formula, space group, functional, result, measured
barium copper sulfur fluoride, P4/nmm, RPBE, atomic volume 20.3 Å³ per atom, -
orthorhombic I, Cmce, DFT-LDA, high-frequency dielectric constant ε_∞ 20.2, -
bismuth oxyiodate, Pca21, r²SCANh, atomic volume 15.0 Å³ per atom, "volume = 14.96 Å³/atom (296 K, diffraction)"
ThCr2Si2-type BaPd2As2, -, DFT (PBEsol), atomic volume 20.5 Å³ per atom, -